Calculated properties

[DFT (PBE)] AgReO4 (I41/a) (remark: doubtful): mean distance to the nearest neighbour = 1.875 Å
[GW (G0W0@PBE)] HfSiO4 (R-3m): computed band gap = 7.04 eV; vs experiment: HfSiO4 (amorphous): band gap 6.0 eV
[r2SCAN meta-GGA] VS2 (Imma): net magnetic moment = 0.33 μB/atom
[r2SCAN meta-GGA] MgSc2Se4 (Fd-3m), in the unit cell of MgSc2S4: mean electron effective mass = 0.45 m_e
[optB88-vdW] α-SnO, (001) biaxial strain, ε = +0.5%: volume = 19.7 Å³/atom; vs experiment: unstrained SnO (P4/nmm): volume 17.48 Å³/atom (diffraction)
[DFT (PBE)] Li2MnCl4 (Fmmm), +3% biaxial strain in the (001) plane, other dimensions held: largest spin moment on one atom = 4.407 μB, energy relative to the unstrained cell = 6.795 meV/atom, mean in-plane stress, positive in tension = 1.810 GPa
[SevenNet-l3i5+D3(BJ) (machine-learned potential)] ScCu2InO4 (P-3m1) (remark: without LO-TO splitting): highest zone-center phonon frequency = 734 cm-1
[DFT (PBEsol)] CrTaNbC3 (Amm2), ferromagnetic: formation energy = -0.34 eV/atom
[DFT (PBEsol)] IrMoO5 (Amm2), +0.8% biaxial strain in the (001) plane: lattice constant a = 3.783 Å, lattice constant b = 3.939 Å, lattice constant c = 12.30 Å, density = 6.670 g/cm³, mean distance to the nearest neighbour = 1.893 Å, shortest distance from O to its first shell of neighbours = 1.776 Å
[DFT-LDA] In2GaAsSb2 (P3m1), at 4.5 GPa (remark: without LO-TO splitting): highest zone-center phonon frequency = 239 cm-1
[DFT (PBE)] ordered Mg0.5Cd0.5Br2, two-dimensional crystal: electron affinity = 3.48 eV
[DFT (PBE)] cubic K2SnBr6, (110) biaxial strain, ε = -1% (remark: without LO-TO splitting): highest zone-center phonon frequency = 204 cm-1
[PET-MAD-S 1.6 (machine-learned potential)] InGaAlN3 (Imm2): volume = 10.1 Å³/atom
[DFT (PBE)] Fe2Al5Si5 (Cmcm): lattice constant a = 5.323 Å, lattice constant b = 12.17 Å, lattice constant c = 10.93 Å
[MACE-MPA-0+D3(BJ) (machine-learned potential)] Ba2ZrSnO6 (P4/mmm): elastic constant C44 = 78.58 GPa, Poisson's ratio (Hill average) = 0.256, longitudinal speed of sound in a polycrystal = 6.328 km/s, transverse speed of sound in a polycrystal = 3.626 km/s, elastic Debye temperature = 488.6 K
[DFT (PBE)] Mg2Bi (I4/mmm): computed band gap = 0.00 eV
[PBE+U] NaMn2PbF9 (C2/c): lattice constant a = 7.152 Å, lattice constant b = 13.24 Å, lattice constant c = 7.793 Å, β of the conventional cell = 92.00 °
[DFT (PBEsol)] Co2ZrSi2 (I4/mmm), +2% biaxial strain in the (001) plane: lattice constant a = 3.784 Å, lattice constant c = 9.453 Å, density = 6.510 g/cm³, mean distance to the nearest neighbour = 2.374 Å, shortest distance from Zr to its first shell of neighbours = 2.919 Å, longest distance from Zr to its first shell of neighbours = 3.027 Å
[PET-OMat-S (machine-learned potential)] MnCo3 (P4/mmm): elastic constant C44 = 129.8 GPa, Poisson's ratio (Hill average) = 0.286, longitudinal speed of sound in a polycrystal = 5.417 km/s, transverse speed of sound in a polycrystal = 2.967 km/s, elastic Debye temperature = 437.4 K
[B3LYP] In2AlAsSb2 (Imm2), -4.5% biaxial strain in (001), no Poisson relaxation: computed band gap = 1.12 eV
[DFT (PBEsol)] Sn3SiO8 (R-3), +2.4% biaxial strain in the (0001) plane (remark: doubtful): mean electronic relative permittivity = 5.751, long-wavelength refractive index (mean over directions) = 2.398
[DFT (PBE)] Rb2MnTe2 (Ibam), (001) biaxial strain, ε = -1.5%: largest spin moment on one atom = 4.683 μB, energy relative to the unstrained cell = 2.095 meV/atom, mean in-plane stress, positive in tension = -0.573 GPa
[DFT (PBEsol)] paraelectric LiNbO3 (R-3c), (0001) biaxial strain, ε = +1.5%: lattice constant a = 5.257 Å, lattice constant c = 13.50 Å, density = 4.560 g/cm³, mean distance to the nearest neighbour = 1.992 Å, shortest distance from Li to its first shell of neighbours = 2.019 Å, longest distance from Li to its first shell of neighbours = 2.019 Å; vs experiment: unstrained LiNbO3 (R-3c): a = 5.138, c = 13.499 Å (diffraction); unstrained LiNbO3 (trigonal, R3c): density 4.64 g/cm³ (X-ray density)
[PET-OMat-S (machine-learned potential)] TiVO4 (Cmmm), (100) biaxial strain, ε = -1.2%: volume = 10.3 Å³/atom